Calculations on a (110)-oriented surface of cubic LaOF (F-43m, cubic) (4.1 Å thick) with DFT-PBE yield an ionization potential of 5.3 eV.
With DFT (r2SCAN), we obtain for a neutral Cu interstitial in RbTiPBr2 (P-6m2) (35-atom cell) a density of states within about 0.4 eV of the Fermi level of 0.271 states/eV per atom.
With DFT-PBE, we obtain for a (11-20) film of NaCrSe2 (film thickness ~8 Å, plane indexed on the ordered lattice, Ag replacing the outermost Na atoms) a mean distance to the nearest neighbour of 2.524 Å, a height between the outermost atoms of 5.877 Å and a distance from a replaced site to the nearest atom of the rest of the film of 2.635 Å.
Calculations on a S-on-N substitution (next to 6 W) in TaW2N3 (P-6m2, hexagonal) (1-in-12 replacement) with rVV10 yield a density of states within about 0.4 eV of the Fermi level of 0.413 states/eV per atom.
Calculations on corundum (Al2O3) with DFT (LDA) (remark: doubtful: it includes the strain energy of another functional's geometry) yield a formation energy of -3.5 eV/atom. In the lab, Al2O3 (R-3c) shows a formation enthalpy of -3.4726 eV/atom (corundum, 298 K).
With DFT-PBEsol, we obtain for SrAuSi3 (I4mm, tetragonal) a density of states within about 0.4 eV of the Fermi level of 0.286 states/eV per atom.
With DFT-PBE, we obtain for a (110)-oriented surface of CuSnAs2 (I-42d, tetragonal) (4.1 Å thick) a density of states within about 0.2 eV of the Fermi level of 0.740 states/eV per atom.
With DFT-PBEsol, we obtain for a (001)-oriented surface of Zn (Fm-3m, cubic) (3.8 Å thick) (remark: doubtful: the k-mesh, or the interpolation on it, may be too coarse) a density of states within about 0.2 eV of the Fermi level of 0.515 states/eV per atom.
With DFT-PBEsol, we obtain for Rh2Co7Ag3 (P3m1, trigonal) a lattice constant a of 2.628 Å and a lattice constant c of 25.38 Å.
Calculations on BaH2 (Fm-3m, cubic) with DFT-PBEsol yield a computed widest gap near the Fermi level of 0.907 eV and a computed gap between filled and empty levels of 0.907 eV.
Calculations on rock-salt PbTe (Fm-3m) with MACE-MPA-0 (machine-learned potential) yield a formation energy of -0.4 eV/atom. Experiment gives PbTe (Fm-3m) a formation enthalpy of -16.5 kcal/mol (NaCl type, 298 K).
With SCAN, we obtain for a neutral V vacancy in TiVCu3In3 (P4mm) (32-atom cell) a density of states within about 0.4 eV of the Fermi level of 0.521 states/eV per atom, a spin polarisation near the Fermi level of 2.71 %, a net spin moment of the cell of 6.901 μB and a largest spin moment on one atom of 2.099 μB.
Calculations on a neutral vacancy on the N sublattice (site 3 of 6) in In5GaN6 (P3m1, trigonal) (calculated in a cell of 36 atoms) with DFT-PBE yield a computed widest gap near the Fermi level of 0.349 eV and a computed gap between filled and empty levels of 0.000 eV.
Calculations on In substituting for Hg (site 1 of 2) in CsK3Hg4Sb4 (P2/m) (12.5% In) with DFT-PBE yield a lattice constant a of 8.610 Å, a lattice constant b of 4.907 Å, a lattice constant c of 10.80 Å, a mean distance from the doped site to its 3 nearest neighbours of 2.845 Å and a change in volume per atom of 0.600 %.
With DFT-PBE, we obtain for a (100)-oriented surface of SnSi2Ge3 (I-4m2, tetragonal) (6.1 Å thick hydrogen-passivated film) (remark: doubtful: it includes the strain energy of another functional's geometry) a surface energy relative to the bulk and H2 molecules of 0.275 J/m².
Calculations on the (100) surface of TaAsP (C2/m) (11.9 Å film) with PET-OMat-S (machine-learned potential) yield a surface energy of 1.3 J/m2.
Calculations on a (110)-oriented surface of TiTaGe2Si2 (F222, orthorhombic) (4.2 Å thick) with DFT (r2SCAN) (remark: doubtful: it includes the strain energy of another functional's geometry) yield a surface energy of 1.9 J/m2.
Calculations on a sheet of Si2CO2 (I-4m2, tetragonal) (1L) with r2SCAN+rVV10 yield an ionization potential of 7.4 eV.
With RPBE, we obtain for ordered Cd0.5Mg0.125Zn0.375Te (I-4m2, tetragonal) a formation energy of -0.5 eV/atom.
Calculations on a (11-20)-oriented surface of ordered Mg0.25Zn0.75O (P3m1, trigonal) (4.9 Å thick) with DFT-PBEsol yield a computed band gap of 1.9 eV. In the lab, Mg0.25Zn0.75O (alloy, P63mc) shows a band gap of 3.83 eV (film, optical absorption).
With DFT-PBEsol, we obtain for an O-on-N substitution (site 2 of 4) in YScAl4N6 (Cm, monoclinic) (1-in-18 replacement) a substitution energy of -1.6 eV.
With rev-vdW-DF2, we obtain for a Sc-on-Ta substitution (site 3 of 3) in Ta3WMo3 (R3m, rhombohedral) (-2.25% biaxial strain in the (0001) plane, 1/12 doping) a density of states within about 0.4 eV of the Fermi level of 0.553 states/eV per atom.
Calculations on Hf3SeS5 (P31m, trigonal) with PBE+D3(BJ) yield a density of 6.452 g/cm³, a mean distance to the nearest neighbour of 2.551 Å, a lattice constant a of 6.276 Å, a lattice constant c of 5.846 Å, a mean distance from Se to its 3 nearest neighbours of 2.668 Å and a mean distance from S to its 3 nearest neighbours of 2.541 Å.
With DFT-PBE, we obtain for Re2Mo2S3Se2Te3 (Cm) (remark: doubtful: it includes the strain energy of another functional's geometry) an energy of mixing from Mo4S3Se2Te3 and Re4S3Se2Te3 in the Cm structure of 24.54 meV/atom.